DFT results

At the DFT-HSE06 level, MgCd2Zn2S5 (Imm2, no. 44) shows an average volume per atom of 22.6 Å³/atom.

At the N12 level, Sr2ZnPBi (P21/m, no. 11) shows an average volume per atom of 30.2 Å³/atom.

According to TM, Cu3Au-type HfIr3 has an average volume per atom of 15.1 Å³/atom. In experiments on it, the volume is 15.23 Å³/atom (diffraction).

At the DFT-PBEsol level, ordered Li3As0.5P0.5 (Amm2, no. 38) shows an average volume per atom of 15.0 Å³/atom.

According to SevenNet-0 (machine-learned potential), TaTi2Nb12 (I4/m, no. 87) has an average volume per atom of 18.1 Å³/atom.

At the MACE-MPA-0 (machine-learned potential) level, Pb5SnS6 (P2/m, no. 10) shows an average volume per atom of 26.9 Å³/atom.

At the DFT-r2SCAN level, Sn4GeSiC2 (Pm) shows an average volume per atom of 22.5 Å³/atom.

At the DFT-r2SCAN level, Y6Cu6TeSe2 (P-62m, no. 189) shows an average volume per atom of 22.0 Å³/atom.